We ran GGA-PBE on ordered Mg$_{0.5}$Hg$_{0.5}$S [P-4m2, no. 115] (biaxially strained by +2% in the (001) plane) and found that its volume is 25.1 Å³ per atom. When Cd$_{3}$S$_{2}$Se [I-4m2, no. 119] is calculated with PET-MAD-S 1.6 (machine-learned potential), the mean lattice thermal conductivity at 300 K is 7.491 W/(m K), the lattice thermal conductivity across the c axis at 300 K is 7.981 W/(m K) and the mean lattice thermal conductivity at 300 K with a single isotope of each element is 7.698 W/(m K). Experiment gives unstrained CdTe (F-43m) a volume of 34.01 Å³/atom (diffraction). We ran GGA-PBEsol on cubic cadmium telluride (biaxially strained by +2% in the (001) plane) and found that its volume is 34.6 Å³ per atom. We ran DFT-LDA on BeHgS$_{2}$ [R3m, no. 160] and found that its elastic constant C13 is 58.70 GPa, its elastic constant C33 is 183.0 GPa, its elastic constant C44 is 31.11 GPa, its Poisson's ratio (Hill average) is 0.324, its longitudinal speed of sound in a polycrystal is 4.359 km/s and its transverse speed of sound in a polycrystal is 2.223 km/s. When Bi2O2Se [I4/mmm] (+0.75% biaxial strain in the (001) plane) is calculated with HSE06@PBE, the theoretical smallest direct gap is 2.162 eV. Experiment gives unstrained Ag (Fm-3m) a plasma energy of 9.2 eV (Drude plasma energy). When 2H-silver ([1-100] axis strained uniaxially by +2%) is calculated with GGA-PBEsol, the density of states within about 0.2 eV of the Fermi level is 0.289 states/eV per atom, the mean Fermi velocity is 12.87 10⁵ m/s, the Drude plasma energy (mean over directions) is 9.009 eV, the resistivity times mean free path, ρλ (mean over directions) is 8.332 10⁻¹⁶ Ω m² and the uniaxial stress, positive in tension is 1.966 GPa. We ran GGA-PBEsol on BaGe$_{2}$ (barium digermanide) [P-3m1, no. 164] and found that its bulk modulus is 49 GPa. When WTaC2 [P3m1] is calculated with RPBE (remark: doubtful: it includes the strain energy of another functional's geometry), the formation energy is 0.25 eV per atom.